Computed values

K2AgInBr6 (Fm-3m) | HSE06 | calculated band gap Eg 1.15 eV
ordered Na0.5Li0.5AlO2(010) (C2/m), 4.3-Å-thick slab | HSE06@PBE | calculated band gap Eg 4.06 eV
zinc-blende Si0.5Ge0.5(110), d_slab = 9.8 Å, hydrogen termination | PW91 | calculated band gap Eg 1.10 eV; vs observed: Si0.5Ge0.5 (alloy, amorphous): optical gap 1.43 eV (film, hydrogenated a-Si,Ge:H, about 50 at.% Ge, magnetron sputtered, Tauc plot)
ordered Sc2Se0.5Te0.5S2, two-dimensional crystal | PBE | calculated band gap Eg 0.64 eV
Mg2SeS (Cm) | HSE06@PBE | calculated band gap Eg 3.94 eV
Sr2CN2Cl2 (C2/m), (100) surface, 14.3 Å film | HSE06@PBE | calculated band gap Eg 4.43 eV
WMoSO3 (Amm2) | PBEsol | calculated band gap Eg 0.00 eV
fluorite-type CoSi2 (Fm-3m), (111) surface, 12.3 Å film | LDA | calculated band gap Eg 0.00 eV
wurtzite InN (P63mc), (10-10) surface, 9.3 Å film | HSE06 | calculated band gap Eg 0.99 eV; vs observed: bulk InN (P63mc): band gap 0.7 eV (300 K, direct)
AlTaO4(110) (C2/m), 3.6-Å-thick slab | LAK | calculated band gap Eg 4.73 eV
WS3 (P4/ncc) | HSE06@PBE | calculated band gap Eg 1.40 eV
O3-NaCoO2 | WC | calculated band gap Eg 0.78 eV
NiSbS(001) (P2_13), 5.9-Å-thick slab | r²SCAN | calculated band gap Eg 0.00 eV; vs observed: bulk NiSbS (P213): band gap 0 eV (metallic, no gap)
MgTaNbO6(100) (P4_2nm), 9.5-Å-thick slab | HSE06@PBE | calculated band gap Eg 4.83 eV
cristobalite-type GeO2 (P4_12_12) | LAK | calculated band gap Eg 3.92 eV; vs observed: GeO2 (rutile, P42/mnm): band gap 4.68 eV (10 K, optical absorption)
HfMoFe2Sb2 (R3m) | PBE | calculated band gap Eg 0.39 eV